First-principles data

Calculations on rhombohedral TaV$_{2}$C$_{2}$ (R$\bar{3}$m, rhombohedral) with SevenNet-0 (machine-learned potential) (remark: without LO-TO splitting) yield a top zone-centre optical mode of 513 1/cm. Calculations on orthorhombic ordered Sn$_{0.5}$Ge$_{0.5}$ (Pmna, orthorhombic) (+2% strain applied along the [010] axis) with GFN1-xTB (tight binding) (remark: without LO-TO splitting) yield a top zone-centre optical mode of 222 1/cm. With GGA-PBEsol, we obtain for tetragonal RuAl$_{2}$ (I4/mmm, tetragonal) (+0.75% strain applied along the [001] axis) (remark: without LO-TO splitting) a top zone-centre optical mode of 445 1/cm. With PET-OMAD-S+D3(BJ) (machine-learned potential), we obtain for tetragonal Li$_{2}$TlGaSe$_{4}$ (I$\bar{4}$, tetragonal) (remark: without LO-TO splitting) a top zone-centre optical mode of 417 1/cm. With HSE06 hybrid DFT, we obtain for rhombohedral KGdTe$_{2}$ (R$\bar{3}$m, rhombohedral) (+0.8% strain applied along the [0001] axis) (remark: without LO-TO splitting) a top zone-centre optical mode of 150 1/cm. With r2SCAN meta-GGA, we obtain for tetragonal Mg$_{2}$Cd$_{3}$ZnTe$_{6}$ (P$\bar{4}$m2, tetragonal) (remark: without LO-TO splitting) a top zone-centre optical mode of 286 1/cm. Calculations on trigonal Zr$_{3}$SeTe$_{5}$ (P3m1, trigonal) (biaxially strained by -1.6% in the (0001) plane) with r2SCAN+D3(BJ) (remark: without LO-TO splitting) yield a top zone-centre optical mode of 241 1/cm. With DFT-LDA, we obtain for orthorhombic SnSi$_{4}$C (Imm2, orthorhombic) (at 12 GPa) (remark: without LO-TO splitting) a top zone-centre optical mode of 651 1/cm. Calculations on Ag3TiAl4 (P4/mmm) with HSE06 hybrid DFT (remark: without LO-TO splitting) yield a top zone-centre optical mode of 300 1/cm. With r2SCAN+D3(BJ), we obtain for trigonal GaSnSe$_{3}$ (P$\bar{3}$1m, trigonal) (biaxially strained by +1.5% in the (0001) plane) (remark: without LO-TO splitting) a top zone-centre optical mode of 231 1/cm. Calculations on KTaF6 (Fm-3m) with DFT-LDA (remark: without LO-TO splitting) yield a top zone-centre optical mode of 709 1/cm. Calculations on tetragonal CsClF (I4/mmm, tetragonal) with r2SCAN meta-GGA (remark: without LO-TO splitting) yield a top zone-centre optical mode of 412 1/cm. With r2SCAN meta-GGA, we obtain for tetragonal GdIrSi$_{3}$ (I4mm, tetragonal) (remark: without LO-TO splitting) a top zone-centre optical mode of 416 1/cm. Calculations on monoclinic La$_{2}$LuAlO$_{6}$ (P2$_{1}$/c, monoclinic) (constrained to the La$_{2}$LuScO$_{6}$ lattice) with GGA-PBEsol (remark: without LO-TO splitting) yield a top zone-centre optical mode of 587 1/cm. Calculations on TaPt3 (P4/mmm) with GGA-PBEsol (remark: without LO-TO splitting) yield a top zone-centre optical mode of 193 1/cm. Calculations on CsClF6 (R-3m) with r2SCAN meta-GGA (remark: without LO-TO splitting) yield a top zone-centre optical mode of 599 1/cm. Calculations on orthorhombic Cd$_{4}$SnS$_{5}$ (Imm2, orthorhombic) with GGA-PBEsol (remark: without LO-TO splitting) yield a top zone-centre optical mode of 285 1/cm. Calculations on tetragonal MoIr$_{4}$Al$_{3}$ (P4/mmm, tetragonal) with r2SCAN meta-GGA (remark: without LO-TO splitting) yield a top zone-centre optical mode of 375 1/cm. With r2SCAN meta-GGA, we obtain for scheelite-type scandium vanadate (I4$_{1}$/a, tetragonal) (biaxially strained by +1.5% in the (001) plane) (remark: without LO-TO splitting) a top zone-centre optical mode of 824 1/cm. When unstrained ScVO4 (I41/a) is measured, the highest zone-centre phonon is 826.1 cm⁻¹ (powder, Raman). With DFT-LDA, we obtain for cubic SrMgIn$_{2}$ (Fm$\bar{3}$m, cubic) (remark: without LO-TO splitting) a top zone-centre optical mode of 155 1/cm. Calculations on orthorhombic Fr$_{2}$MgTe$_{2}$ (Ibam, orthorhombic) with PET-MAD-S 1.6 (machine-learned potential) (remark: without LO-TO splitting) yield a top zone-centre optical mode of 268 1/cm. Calculations on cubic BeZn$_{3}$S$_{4}$ (P$\bar{4}$3m, cubic) with PET-OMat-S (machine-learned potential) (remark: without LO-TO splitting) yield a top zone-centre optical mode of 482 1/cm. Calculations on HfPt3 (Pm-3m) (on the lattice of VPt3) with MACE-MPA-0 (machine-learned potential) (remark: without LO-TO splitting) yield a top zone-centre optical mode of 205 1/cm. With GGA-PBEsol, we obtain for tetragonal Cs$_{2}$MoOCl$_{5}$ (I4mm, tetragonal) (remark: without LO-TO splitting) a top zone-centre optical mode of 953 1/cm. With r2SCAN meta-GGA, we obtain for cubic Hf$_{4}$N (Pm$\bar{3}$m, cubic) (-2.25% strain applied along the [001] axis) (remark: without LO-TO splitting) a top zone-centre optical mode of 531 1/cm. Calculations on MgHg2Zn3Te6 (P3m1) (-1.2% uniaxial strain along [0001]) with HSE06 hybrid DFT (remark: without LO-TO splitting) yield a top zone-centre optical mode of 277 1/cm. With PET-OMat-S (machine-learned potential), we obtain for orthorhombic CoAu$_{5}$ (Cmmm, orthorhombic) (remark: not the ground state; doubtful: it relaxed to a cell whose proportions differ from the given one's by over 8%; without LO-TO splitting) a top zone-centre optical mode of 149 1/cm. Calculations on rhombohedral CoIr$_{3}$Sb$_{4}$Te$_{4}$ (R3, rhombohedral) with GGA-PBEsol (remark: without LO-TO splitting) yield a top zone-centre optical mode of 238 1/cm. With GGA-PBEsol, we obtain for tetragonal CsRb$_{2}$MnO$_{4}$ (I$\bar{4}$, tetragonal) (constrained to the CsRb$_{2}$ReO$_{4}$ lattice) (remark: without LO-TO splitting) a top zone-centre optical mode of 790 1/cm. With HISS, we obtain for cubic hafnium(IV) nitride (remark: without LO-TO splitting) a top zone-centre optical mode of 736 1/cm. With PET-MAD-S 1.6 (machine-learned potential), we obtain for tetragonal BaHfN$_{2}$ (P4/nmm, tetragonal) (remark: without LO-TO splitting) a top zone-centre optical mode of 703 1/cm. With r2SCAN meta-GGA, we obtain for trigonal scandium oxysulfide (P$\bar{3}$m1, trigonal) (remark: without LO-TO splitting) a top zone-centre optical mode of 517 1/cm.